compound & space group & system & method & computed bandgap [eV] & observed \\
\hline
Br2NiO2Sr2 & I4/mmm & no spin & OFR2 & 0.00 & - \\
zinc gallium sulfide (ZnGa2S4) & P-3m1 & on the lattice of ZnIn2S4 & B1WC & 1.27 & - \\
argentic fluoride (AgF2) & Cmce & +1.5% biaxial strain in the (010) plane, other dimensions held & HSE06+D3(BJ) & 0.00 & unstrained AgF2 (alpha-AgF2, Pbca): band gap = 2.2 eV (ceramic, spectroscopic ellipsometry) \\
HfO8Si2Sn & I-4m2 & - & HSE06 & 4.65 & - \\
CaMoO3 & I4/mcm & on the lattice of SrMoO3 & HSE06 & 0.00 & - \\
germanium oxide (GeO2) & C2/m & - & HSE06 & 4.18 & GeO2 (rutile, P42/mnm): band gap = 4.68 eV (10 K, optical absorption) \\
AlMo6Nb & P4/mmm & - & HSE06 & 0.00 & - \\
Hg2SbZr & I-4m2 & - & HSEsol & 0.00 & - \\
Br3OV & Aem2 & - & LDA+U & 2.06 & - \\
C20H14N4 & P-1 & at 3 GPa & HSE06+D3(BJ) & 2.47 & - \\
Sn3S4Se2 & - & sheet, +3% biaxial strain in its plane & HSE06@PBE & 1.80 & - \\
FeSi2Ti2 & P4/mbm & on the lattice of FeTi2Ge2 & PBEsol+DMFT & 0.00 & - \\
GaO6Y3 & Cmc2_1 & - & HSE06 & 5.48 & band gap = 5.49 eV (powder, UV-visible absorption) \\
In3KP2Te2 & P-4m2 & - & r²SCAN & 0.59 & - \\
HfNiPt2 & I4/mmm & - & rev-vdW-DF2 & 0.00 & - \\
MgZn3STe3 & Amm2 & - & TPSSh & 1.30 & - \\
As2Ga2Se3Te3 & P2/m & - & HSE06+D3(BJ) & 0.00 & - \\
Br3RbV & P6_3/mmc & +1.5% uniaxial strain along [1-100], other dimensions held & r²SCAN & 1.63 & - \\
Ag4O5Se & I4/m & - & r²SCAN & 0.00 & - \\
C4H4GaI3N2 & P-1 & at 2 GPa & r2SCAN+D3(BJ) & 2.35 & - \\
InYZn & P6_3/mmc & - & HSE06 & 0.00 & - \\
Al6CrTi & P4/mmm & - & TM & 0.00 & - \\
AlAs2N2Sb3 & P3m1 & - & B3LYP & 1.01 & - \\
CoRu7 & Fm-3m & +1.6% biaxial strain in the (001) plane, other dimensions held & PBEsol & 0.00 & - \\
Ba2CuAgSb2 & P-6m2 & +2% uniaxial strain along [11-20], other dimensions held & N12 & 0.00 & - \\
AlBGa2P3Sb & P3m1 & - & HSE06 & 0.00 & - \\
YTaO4 & Cmc21 & on the lattice of BiTaO4 & LDA & 3.29 & unstrained YTaO4 (phase not stated): optical gap = 5.0 eV (luminescence excitation spectrum) \\
Al2As2InSb & Cm & on the lattice of InAl2P2Sb & r2SCAN+SOC & 1.30 & - \\
BaHSb & P1 & -3% biaxial strain in the (010) plane & HSE06 & 0.90 & - \\
Pd2Pt2Ni3 & Cmmm & - & r2SCAN-L & 0.00 & - \\
layered perovskite strontium pyroniobate & Cmc2_1 & -3% uniaxial strain along [100], other dimensions held & SCAN & 3.30 & unstrained Sr2Nb2O7 (layered perovskite, Cmc21): band gap = 3.9 eV \\
stannite Cu2ZnSiTe4 & I-42m & +1.5% biaxial strain in the (110) plane & HSE06 & 0.92 & unstrained Cu2ZnSiTe4 (stannite, I-42m): band gap = 1.47 eV (300 K, direct) \\